DFT results

SnIn2CuAu4 [Pmm2], at 8 GPa by r²SCAN → volume 18.5 Å³/atom
ZrWC2 [P3m1] by GGA-PBEsol → volume 13.5 Å³/atom
Rb2O6BrCl [Cm] by GGA-PBEsol → volume 17.5 Å³/atom
TeSe3 [Fmmm] by MACE-MPA-0 (machine-learned potential) → volume 25.6 Å³/atom
LaLuO3 [P3m1] by rSCAN → volume 14.4 Å³/atom
CuNi2Co [P4mm], (001) biaxial strain, ε = -3% by EAM (force field) → volume 10.9 Å³/atom
Zr2AlAuO6 [Pmm2], at 5 GPa by MACE-MPA-0 (machine-learned potential) → volume 13.4 Å³/atom
HgZnSSe [P3m1] by Stillinger-Weber (force field) → volume 23.9 Å³/atom
MoTiHfN3 [P3m1], (11-20) biaxial strain, ε = -1.5% by PET-OMat-S (machine-learned potential) → volume 10.4 Å³/atom
ZnLiAgS2 [I-4m2] by GGA-PBEsol → volume 16.8 Å³/atom
β-Ti by GGA-PBEsol → volume 16.4 Å³/atom [measured: volume = 17.68 Å³/atom (298 K, diffraction)]
MnBi [P63/mmc] by LDA → volume 20.4 Å³/atom
VTaC2 [R-3m] by PET-MAD-S 1.6 (machine-learned potential) → volume 10.0 Å³/atom
GaB5N6 [P-62m], -0.8% biaxial strain in the (11-20) plane by GFN1-xTB (tight binding) (remark: doubtful: it relaxed to a cell whose proportions differ from the given one's by over 8%) → volume 10.5 Å³/atom
GaSc2N3 [C2/m], uniaxially strained by -2% along [100] by GGA-PBE → volume 10.9 Å³/atom
ZnCa5O6 [P-6m2] by GGA-PBE → volume 16.0 Å³/atom
PdPtFe2 [P4/mmm] by GGA-PBE → volume 13.9 Å³/atom
CoLa2O4 [Cmmm] by MACE-MPA-0 (machine-learned potential) (remark: not the ground state) → volume 13.8 Å³/atom [measured: CoLa2O4 (Cmce): volume = 13.50 Å³/atom (diffraction)]
BiIn3O6 [R3] by BLYP → volume 15.0 Å³/atom
rock-salt SiC [Fm-3m] by rSCAN → volume 8.2 Å³/atom [measured: SiC (27-layer polytype, R3m): volume = 10.34 Å³/atom (diffraction)]
zinc-blende CdSe [F-43m], (111) biaxial strain, ε = +0.75% by GGA-PBEsol → volume 28.5 Å³/atom [measured: unstrained CdSe (P63mc): volume = 28.05 Å³/atom (diffraction)]
In3Ag2Au3Pd4 [P-3m1], at 3 GPa by PET-OMat-S (machine-learned potential) → volume 17.3 Å³/atom
alpha-PbO2-type SnO2 [Pbcn] by vdW-DF → volume 13.0 Å³/atom [measured: SnO2 (P42/mnm): volume = 11.91 Å³/atom (diffraction)]
galena (PbS), uniaxially strained by +2.4% along [001] by revPBE → volume 28.4 Å³/atom [measured: unstrained PbS (Fm-3m): volume = 25.91 Å³/atom (150 K, diffraction)]